Calculated properties

r2SCAN+D3(BJ) predicts that SnF4 in I4/mmm (+0.8% biaxial strain in the (001) plane) has a lattice parameter a of 4.105 angstrom, a theoretical density of 4.986 g/cm3, an average nearest-neighbour interatomic distance of 1.959 angstrom, a distance from F to its farthest first-shell neighbor of 2.052 angstrom and a strain component in the direction normal to (001) of -0.064 %. As measured, unstrained SnF4 (tetragonal, I4/mmm) has a = 4.05, c = 7.93 Å and a density of 4.78 g/cm³ (298 K).
SCAN predicts that ZnGeN2 in R-3m has a harmonic mean of the directional hole effective masses of 0.630 m₀.
DFT (PBEsol) gives NiCo2Se4 in Fd-3m a N(E) within ~0.4 eV of EF of 0.498 states/eV per atom.
PET-OMat-S (machine-learned potential) predicts that Pt2PdNiGe4 in Pm has a frequency of the lowest Γ-point optical mode (negative values denote imaginary frequencies) of 60.66 1/cm.
r2SCAN meta-GGA predicts that CrVO4 in Cmcm (in the CrPO4 lattice) has a calculated VBM–CBM gap of 1.43 eV. In experiments on unstrained CrVO4 (orthorhombic CrVO4-type (phase III), Cmcm), the band gap is 2.62 eV (powder, 300 K, optical absorption).
MACE-MPA-0 (machine-learned potential) gives Rb3Sr in Pm-3m a bulk modulus K of 3 GPa.
WC predicts that Cd3Se2Te in P3m1 (P3m1 configuration, 17% heteroatomic pairs) (remark: doubtful: it includes the strain energy of another functional's geometry) has an energy per atom referenced to the P3m1-ordered phase with 33% unlike pairs of -1.106 meV per atom.
DFT (PBE) predicts that SrCaPd4As4 in C2/m has a N(E) within ~0.2 eV of EF of 0.413 states/eV per atom.